Calculated properties

AmSb3O9 (space group Cmcm)
functional: r2SCAN
magnitude of the spin contribution to the americium magnetic moment in the presence of SOC: 5.34 μ_B
net spin moment with SOC: 5.86 μB per formula unit

Ta4SiTe4 (space group Pbam)
functional: r²SCAN+rVV10
average atomic basin volume of tantalum from Bader analysis: 15.4 Å^3
average atomic basin volume of silicon from Bader analysis: 14.2 Å^3
average atomic basin volume of tellurium from Bader analysis: 39.8 Å^3

CuNi2Fe3(PO4)6 (space group R3)
functional: r²SCAN+U
unscreened plasma frequency: 0.54 eV
root-mean-square Fermi velocity: 0.61 ×10⁵ m/s
interconnect figure of merit ρλ: 117 ×10⁻¹⁶ Ω m²
ω_p,min: 0.41 eV
highest plasma frequency ω_p in any direction: 0.60 eV
figure of merit ρλ along the optimal transport axis: 101 ×10⁻¹⁶ Ω m²

Sc6SiS5 (space group C2/m)
functional: r2SCAN
remark: metallic, and in good metals electrons carry most of the heat
Wiedemann–Franz estimate of κ_e at T = 300 K: 31 W/m·K
ratio of bulk modulus to shear modulus: 1.58
longitudinal wave velocity: 7.20 km s⁻¹
transverse speed of sound: 4.22 km s⁻¹
mean sound velocity v_m: 4.68 km s⁻¹
Debye temperature T_D: 529 K
theoretical minimum κ_L: 1.3 W/m·K

Ca2VIr3 (space group P63/mmc)
functional: r2SCAN
imaginary dielectric function ε_2 (interband only) at 3 eV: 13
imaginary dielectric function ε_2 (interband only) at 5 eV: 7.7

La4SiAsSe2 (space group P2/m)
functional: r²SCAN+rVV10
dip position in the reflection spectrum: 600 nm
dip reflectance: 26 %

In2UI4Cl2 (space group C2/m)
functional: r²SCAN+rVV10
average atomic basin volume of indium from Bader analysis: 34.6 Å^3
average atomic basin volume of uranium from Bader analysis: 20.6 Å^3
average atomic basin volume of iodine from Bader analysis: 46.5 Å^3
average atomic basin volume of chlorine from Bader analysis: 31.4 Å^3

KPu(PO4)2 (space group C2/m)
functional: r2SCAN
energy above the convex hull: 59 meV per atom
atomization energy per atom: 5.39 eV/atom
ρ_calc: 4.11 g/cm3
spin-orbit-corrected formation energy per atom: -2.619 eV/atom

Sr2Pt4Sn3Ge (space group P-4m2)
functional: r2SCAN
Ge 4s orbital occupancy per atom: 1.6
occupied Ge 4s band centre relative to E_F: -8.65 eV
Ge 4p orbital occupancy per atom: 3.0
occupied Ge 4p band centre relative to E_F: -3.26 eV

Pt3Cu2Zn4 (space group C2/m)
functional: r2SCAN
distance between the nearest platinum and zinc atoms: 2.54 Å
distance between the nearest copper and zinc atoms: 2.61 Å

CaPbMnCl6 (space group P-31c)
functional: r²SCAN+U+rVV10
m* of holes parallel to the (001) plane: 2.2 mₑ
hole effective mass along the c axis: 8.9 mₑ

La5Sn2Ge (space group Pbam)
functional: r2SCAN
unscreened plasma frequency: 1.45 eV
root-mean-square Fermi velocity: 2.25 ×10⁵ m/s
interconnect figure of merit ρλ: 58.9 ×10⁻¹⁶ Ω m²
ω_p,min: 1.05 eV
highest plasma frequency ω_p in any direction: 1.64 eV
figure of merit ρλ along the optimal transport axis: 47.8 ×10⁻¹⁶ Ω m²

PdCu6Ag (space group P4/mmm)
functional: r2SCAN
ρλ figure of merit along the worst transport axis: 11.3 ×10⁻¹⁶ Ω m²

olivine-type lithium zinc bromide
functional: r2SCAN
CBM effective mass: 0.46 mₑ

Hg2NpBr4 (space group P-1)
functional: r²SCAN+U
J_s: 0.19 T

Hf2GaSi (space group P21/m)
functional: r2SCAN
distance between the nearest gallium and silicon atoms: 2.48 Å
distance between the nearest hafnium and silicon atoms: 2.71 Å

Ag5SiS4 (space group Pmmn)
functional: r2SCAN
unscreened plasma frequency: 2.08 eV
root-mean-square Fermi velocity: 3.92 ×10⁵ m/s
interconnect figure of merit ρλ: 46.4 ×10⁻¹⁶ Ω m²
ω_p,min: 1.13 eV
highest plasma frequency ω_p in any direction: 2.92 eV
figure of merit ρλ along the optimal transport axis: 25.0 ×10⁻¹⁶ Ω m²

beta-SrCN2 (space group R-3m)
functional: r2SCAN
energy above the convex hull: 0.0 meV per atom
atomization energy per atom: 5.73 eV/atom
ρ_calc: 3.08 g/cm3

ErCuSn (space group P63/mmc)
functional: r2SCAN
atomic volume: 21 Å³/atom

C12H9BrCl2N2O4 (space group P-1)
functional: r²SCAN+rVV10 shifted to the HSE06 gap
lowest photon energy with direct absorption coefficient α_dir ≥ 1 μm⁻¹: 4.08 eV
calculated blueshift of the absorption onset from the bandgap: 0.00 eV
lowest photon energy with direct absorption coefficient α_dir ≥ 10 μm⁻¹: 4.18 eV
α_dir(589 nm): 0.00 per μm
photovoltaic efficiency limit of a 0.5 μm film from direct optical transitions: 0.0 %

C20H16Br2 (space group P-1)
functional: r²SCAN+rVV10
atomic volume: 10 Å³/atom
measured: volume = 10.60 Å³/atom (133 K, diffraction)

lithium tetrahydroberyllate (space group I-42m)
functional: HSE06
calculated direct gap E_g^dir: 6.73 eV
calculated band gap including spin-orbit coupling: 5.24 eV

Li2CdSb (space group Fm-3m)
functional: r2SCAN
Cd 4d orbital occupancy per atom: 10
occupied Cd 4d band centre relative to E_F: -9.57 eV
Sb 5s orbital occupancy per atom: 1.7
occupied Sb 5s band centre relative to E_F: -9.74 eV
Sb 5p orbital occupancy per atom: 4.5
occupied Sb 5p band centre relative to E_F: -2.98 eV

Sc4Pt2Zn3 (space group P-3m1)
functional: r2SCAN
rigidity modulus: 35.7 GPa
Young modulus: 95.6 GPa
lateral contraction ratio ν: 0.34
ρ_calc: 7.83 g/cm3
modulus of hydrostatic compression: 98.8 GPa
universal anisotropy: 0.51